compound  space group  functional  bulk modulus [GPa]  experiment
γ-CuI  F-43m  BEEF-vdW  32  bulk modulus 36.6 GPa (powder, high-pressure neutron diffraction)
rock-salt potassium bromide  Fm-3m, no. 225  revPBE+D3  14  bulk modulus 14.8 GPa (rocksalt, 293 K)
filled skutterudite Fe₄CeP₁₂  -  DFT-PBE  160  bulk modulus 162 GPa (filled skutterudite, high-pressure X-ray diffraction)
trigonal lead germanate (Pb₅Ge₃O₁₁)  P3, no. 143  BLYP  26  bulk modulus 39.44 GPa (trigonal, single crystal, 298 K, Hill average of single-crystal constants, adiabatic, resonance)
1T-tin disulfide  -  OFR2  28  bulk modulus 29 GPa (berndtite, single crystal, linear P-V fit to 5 GPa, static compression)
zinc-blende gallium arsenide  F-43m, no. 216  vdW-DF-cx  67  bulk modulus 75.4 GPa (298 K, adiabatic)
C15 TaV2  Fd-3m  SCAN  212  bulk modulus 194 GPa (resonant ultrasound spectroscopy)
rock-salt barium oxide  -  r2SCAN, Reuss's bound at 300 K  72  bulk modulus 69 GPa (NaCl type)
skutterudite cobalt triarsenide  -  B3LYP  104  bulk modulus 101 GPa (skutterudite)
rock-salt europium monoxide  -  rev-vdW-DF2  107  bulk modulus 107 GPa
A15 trichromium silicide  -  rVV10  247  -
antifluorite beryllium carbide  -  OFR2  198  -